{"compound": "MAX-phase V₂GeC", "method": "OFR2", "volume [Å³ per atom]": 12}
{"compound": "FeB-type titanium monoboride", "method": "optB88-vdW", "formation energy [eV per atom]": -0.8, "experimental value": "formation enthalpy = -160 kJ/mol (298 K)"}
{"compound": "ZrGeTe₄", "space_group": "Cmc2₁", "method": "DFT-r2SCAN", "cohesive energy [eV per atom]": 3.70}
{"compound": "AlMnCu₂ Heusler alloy", "method": "DFT-r2SCAN", "lattice constant a [Å]": 5.907, "experimental value": "a = 5.947 Å (Heusler (AlMnCu2 type), polycrystal, melt-spun ribbon, X-ray diffraction)"}
{"compound": "CdP4", "space_group": "P21/c", "method": "r2SCAN+D3", "formation energy [eV per atom]": -0.1}
{"compound": "scheelite-type barium molybdate", "space_group": "I4₁/a", "method": "r2SCAN0", "theoretical band gap [eV]": 6.9, "experimental value": "optical gap = 4.47 eV (scheelite, powder, ball-milled 30 min at 850 rpm, crystallite size 27 nm, UV-Vis absorption)"}
{"compound": "C11b CuHf₂", "method": "DFT-r2SCAN", "lattice constant a [Å]": 3.158, "lattice constant c [Å]": 11.129, "experimental value": "a = 3.164, c = 11.153 Å (C11b)"}
{"compound": "C11b molybdenum disilicide", "method": "r2SCAN+D4", "volume [Å³ per atom]": 13, "experimental value": "volume = 13.42 Å³/atom (diffraction)"}